DFT results

LaYO3 (space group P-3m1), +1% biaxial strain in the (10-10) plane, other dimensions held by HSE06@PBE => computed smallest direct gap 5.754 eV
NaSSeTi (space group Pmm2), +3% (001) biaxial strain, out-of-plane dimension fixed by DFT-LDA => density of states within about 0.2 eV of the Fermi level 0.753 states/eV per atom, spin polarisation near the Fermi level 66.35 %, largest spin moment on one atom 0.782 μB, energy relative to the unstrained cell 8.610 meV/atom, mean in-plane stress, positive in tension 2.094 GPa
Pb₂S₂SeZn (space group P3m1) by DFT (PBEsol) => density 7.483 g/cm³, mean distance to the nearest neighbour 2.776 Å, lattice constant a 4.003 Å, lattice constant c 9.962 Å, mean distance from the Zn site to its 6 nearest neighbours 2.661 Å
In2Te3 (space group C2/m) by PBE+D3(BJ) => shortest distance from In to another atom 2.883 Å
osbornite (NTi) by DFT-LDA => volume 9.1 Å³ per atom [experiment: volume 9.51 Å³/atom (diffraction)]
Ba₂HfO₆Ru (space group P4/mmm) by r2SCAN meta-GGA (remark: not the ground state) => volume 13.7 Å³ per atom
2H-S₂W (space group P6₃/mmc) by rev-vdW-DF2 => energy relative to the R-3m structure -284.7 meV/atom
insoluble anhydrite (CaO₄S), under uniaxial strain of -1.6% in the [100] direction by DFT (PBEsol) => hole mass (harmonic mean over directions) 3.251 m_e, energy relative to the unstrained cell 1.561 meV/atom, uniaxial stress, positive in tension -2.103 GPa
Ba₂O₆PbZr (space group I4/m), (001) biaxial strain, ε = +1.6% by LDA (VWN) => computed band gap 2.02 eV
Cd5S3Se2 (space group Cm) by DFT (PBE) => lattice constant a 14.15 Å, lattice constant b 4.266 Å, lattice constant c 10.45 Å, density 4.939 g/cm³, mean distance to the nearest neighbour 2.589 Å, β of the conventional cell 119.6 °
CoGeO₄Sr (space group Pnma) by r2SCAN meta-GGA => computed gap between filled and empty bands at the mesh's k-points, which can be wider than the band gap (0 if under 0.1 eV) 1.82 eV
Ho2Co3Si5 (space group Ibam) by DFT (PBE) => volume 14.7 Å³ per atom
Bi₂S₃ (space group R-3m) by r2SCAN+D3(BJ) => volume 26.1 Å³ per atom [experiment: Bi2S3 (Pnma): volume 25.11 Å³/atom (diffraction)]
InVO2 (space group Fd-3m) by r2SCAN meta-GGA => largest spin moment on one atom 2.000 μB
CoTe₂, two-dimensional (2D) nanosheet by revPBE => work function 4.79 eV
ordered Si₀.₅Ge₀.₅ (space group P6₃/mmc) by DFT (PBEsol) => density of states within about 0.2 eV of the Fermi level 0.366 states/eV per atom, mean Fermi velocity 11.02 10⁵ m/s, energy relative to the P3m1 structure 249.3 meV/atom
ordered Hg₀.₅Zn₀.₅Te (space group P3m1) by DFT (PBEsol) => lowest optical phonon at the zone centre (negative if imaginary) 24.05 cm⁻¹
CsLi3S2 (space group P-3m1), -1% biaxial strain in the (0001) plane by PET-OMAD-S (machine-learned potential) => volume 31.1 Å³ per atom
HfNPPb, two-dimensional (2D) nanosheet by DFT-LDA (remark: doubtful) => work function 5.00 eV
SiGe3 (space group P-4m2), +3.6% biaxial strain in the (001) plane by Tersoff (force field) => energy relative to the unstrained cell 25.45 meV/atom, mean in-plane stress, positive in tension 4.915 GPa
O₂Si (space group C2/c), (010) biaxial strain, ε = +1.6% by DFT (PBE) => energy relative to the unstrained cell 1.742 meV/atom, mean in-plane stress, positive in tension 1.376 GPa
AlCa₂O₆Ta (space group I4/m) by DFT (PBEsol) => volume 11.1 Å³ per atom
HfMo₄N₆Zr (space group P312), (0001) biaxial strain, ε = +0.5% by r2SCAN meta-GGA => strain normal to the (0001) plane -0.262 %
chalcopyrite AgInSe₂ (space group I-42d) by PBE+D3 => formation energy -0.44 eV per atom [experiment: formation enthalpy -241.8 kJ/mol, or -0.6265 eV/atom]